Calculations on Cd2Zn3S4Se (I-4m2) with AM05 yield a calculated smallest valence-to-conduction band gap at the same k-point of 1.291 eV.
Calculations on Rb2HgBr3Cl (Cm) with RS-DDH yield a calculated smallest valence-to-conduction band gap at the same k-point of 4.739 eV.
Calculations on Sc2SbAsO6 (R3m) with LDA yield a calculated smallest valence-to-conduction band gap at the same k-point of 3.989 eV.
Calculations on CsHgF (P4/nmm) with HSE06 (remark: doubtful: it relaxed to a cell whose proportions differ from the given one's by over 8%) yield a calculated smallest valence-to-conduction band gap at the same k-point of 3.127 eV.
With HSE06, we obtain for WMoSSe3 (Pmn21) a calculated smallest valence-to-conduction band gap at the same k-point of 1.726 eV.
Calculations on Cd4Al3GaAs4O4 (P1) with DD-r2SCANH+SOC yield a calculated smallest valence-to-conduction band gap at the same k-point of 1.347 eV.
Calculations on Li2CdZnSb2 (R3m) with HSE06 yield a calculated smallest valence-to-conduction band gap at the same k-point of 1.079 eV and a reciprocal of the direction-averaged inverse hole effective mass of 0.144 m_e.
Calculations on MgZn2O3 (I-4m2) (at 15 GPa) with HSE06 yield a calculated smallest valence-to-conduction band gap at the same k-point of 3.450 eV. Experimentally, MgZn2O3 (alloy, P63mc) has a band gap of 3.99 eV (film, optical transmission).
Calculations on SnHf2SiO8 (P2/m) with vdW-DF3-opt2 yield a calculated smallest valence-to-conduction band gap at the same k-point of 2.260 eV.
Calculations on SnSiO4 (I41/a) with HSE06 yield a calculated smallest valence-to-conduction band gap at the same k-point of 4.041 eV.
With MN15-L, we obtain for Cu2ZnGeS2Se2 (Fmm2) a calculated smallest valence-to-conduction band gap at the same k-point of 0.715 eV. As measured, Cu2ZnGeS2Se2 (alloy, I-4) has a band gap of 1.69 eV (film, external quantum efficiency edge).
With revPBE0, we obtain for SrCaBi2O6 (R3) (-2.25% biaxial (10-10) strain at constant perpendicular cell length) a calculated smallest valence-to-conduction band gap at the same k-point of 4.510 eV, an E(ε) − E(0) of 9.238 meV per atom and a mean in-plane stress σ∥ (positive = tensile) of -4.502 GPa.
With DD-r2SCANH, we obtain for HfZrO4 (I-4m2) (at 7.5 GPa) a calculated smallest valence-to-conduction band gap at the same k-point of 7.026 eV.
Calculations on InGaAlSb3 (Cc) with PBEsol yield a calculated smallest valence-to-conduction band gap at the same k-point of 0.312 eV.
With evGW0@r2SCAN, we obtain for ScInGa2N4 (I-4) a calculated smallest valence-to-conduction band gap at the same k-point of 3.084 eV.
Calculations on Ba4CaTe5 (I4/mmm) (+2.4% (110) biaxial strain) with PBE0 yield a calculated smallest valence-to-conduction band gap at the same k-point of 2.993 eV, an E(ε) − E(0) of 10.99 meV per atom and a mean in-plane stress σ∥ (positive = tensile) of 1.647 GPa.